Simulation summary

NiY2BaO5(100) surface (Immm), 7.5 Å thick film | HISS (remark: not the ground state) | magnetic moment: 0.22 μB per atom
IrCs3F6 (C2/m), neutral F self-interstitial, supercell size: 30 atoms | DFT-HSE06 (remark: doubtful: differences from other cells or methods may come from unequal k-meshes, smearings or other settings) | maximum spin magnetic moment on a single atom: 0.641 Bohr magnetons
PdY2Ge2(100) surface (P4/mbm), 10.1 Å thick film | r²SCAN+SOC | surface energy γ: 1.28 J/m²
AgPtTi (P2/m) | r²SCAN+SOC | magnetic moment: 0.36 μB per atom
SnNiLa3 (P63/mmc) | r²SCAN+rVV10 | volume: 28.0 Å3/atom
Al5Mn2V(100) surface (I4/mmm), 3.8 Å thick film | DFT-r2SCAN (remark: doubtful) | work function Φ: 4.47 eV
Sn2Ge3 (C2/m), Si dopant on a Ge site (site 2 of 3), 1 of 18 replaced | DFT (LDA) | density of electronic states g(E) within roughly 0.4 eV on either side of the Fermi level: 0.115 states/eV per atom
K2H6PbO6 (R-3), In substituting for Pb, 1 in 4 | DFT (LDA) | net spin magnetisation per cell: 0.999 Bohr magnetons | maximum spin magnetic moment on a single atom: 0.107 Bohr magnetons
ZnN6 (P1), Ni substituting for Zn, 1 in 4 | DFT-HSE06 | computed width of the largest electronic gap close to EF: 3.634 eV | computed gap between the highest occupied and lowest unoccupied levels: 3.634 eV | net spin magnetisation per cell: 2 Bohr magnetons | maximum spin magnetic moment on a single atom: 1.673 Bohr magnetons
Ba2BiNbO6 (C2/c), Zr substituting for Bi, 1 in 4 | DFT-HSE06 (remark: doubtful: it includes the strain energy of another functional's geometry) | energy of substitution: -6.04 eV
Ir3Mg2Sb, (10-10) film, ~8 Å thick, indexed on the ordered crystal's axes, outermost Mg replaced by In | BEEF-vdW | density of electronic states g(E) within roughly 0.2 eV on either side of the Fermi level: 0.379 states/eV per atom
WNbGe2Si2 (P4mm), neutral Ge-site vacancy (next to 4 Ge, 1 Nb, 1 Si and 4 W), supercell size: 24 atoms | DFT-PBEsol | density of electronic states g(E) within roughly 0.4 eV on either side of the Fermi level: 0.411 states/eV per atom
PtRh2Ru (I-4m2), neutral Rh on the Ru site, 32-atom supercell, elemental reference states | DFT-PBEsol | formation energy E_f: -0.14 eV
Ga4InP4Sb(100) surface (Imm2), 6.0 Å thick film | WC | CBM depth below vacuum: 4.69 eV
Pt3CoFe4(100) surface (I4/mmm), 9.4 Å thick film | DFT-r2SCAN | magnetic moment: 1.97 μB per atom
scheelite-type VYO4 | DFT-PBEsol | GH: 60.68 GPa | polycrystalline Young's modulus (Hill): 160.9 GPa | elastic stiffness c11: 250.2 GPa | elastic stiffness c12: 127.2 GPa | elastic stiffness c13: 103.8 GPa | elastic stiffness c33: 221.6 GPa [experiment: VYO4 (I41/amd): Young's modulus = 133 GPa]
La6GeTe5 (C2/m) | DFT-PBEsol | volume: 32.2 Å3/atom
Sc3Al3N2O6 (C2/m), neutral N vacancy, 28-atom cell | DFT-r2SCAN | net spin magnetisation per cell: 1 Bohr magnetons | maximum spin magnetic moment on a single atom: 0.182 Bohr magnetons
ZnHgMg2Se4 (I-42m) | PET-OMat-S (machine-learned potential) | formation enthalpy: -0.84 eV/atom
AgSeO3, neutral Se-site vacancy in a sheet, 20-atom supercell, elemental reference states | DFT-r2SCAN | formation energy E_f: 4.72 eV
FeNi3 (Cm), neutral Ni-site vacancy (site 2 of 4), supercell of 32 atoms, under nickel-rich conditions | r²SCAN+rVV10 (remark: doubtful: it includes the strain energy of another functional's geometry) | formation energy E_f: 1.80 eV
Al2Te2BrI (P1) | r²SCAN+rVV10 | hole effective mass (harmonic mean over directions): 0.713 mₑ
InAl3Zn2Si2N8 (C2) | SevenNet-0+D3(BJ) (machine-learned potential) | volume: 11.0 Å3/atom
InAgMg2Se4 (I-42m) | optB88-vdW | K0: 48 GPa
ZrS3 (P21/m) | DFT (LDA) | hole effective mass (harmonic mean over directions): 0.659 mₑ [experiment: hole mass = 0.87 m_e (along b, nano-ARPES)]
LaGa2SiGe (P3m1) | DFT-HSE06 | computed band gap Eg: 0.00 eV
SnCrO2 (P63/mmc) | DFT-r2SCAN | a: 3.058 Å | lattice parameter c: 13.10 Å
RuNb2(11-20) surface (P-3m1), 9.0 Å thick film | MS-PBEl | work function Φ: 4.32 eV
PbN3Br (Pnma) | r²SCAN+rVV10 | hole effective mass (harmonic mean over directions): 0.708 mₑ
Cu2Sb-type AlMnGe (P4/nmm) | DFT-PBEsol | a: 3.849 Å | lattice parameter c: 5.822 Å [experiment: a = 3.914, c = 5.933 Å (Cu2Sb type)]
Pd3IrAs8(0001) surface (R-3), 10.4 Å thick film | r²SCAN+SOC | work function Φ: 4.87 eV
SnRhIrLaP (P4/nmm) | DFT-PBEsol | density of electronic states g(E) within roughly 0.4 eV on either side of the Fermi level: 0.466 states/eV per atom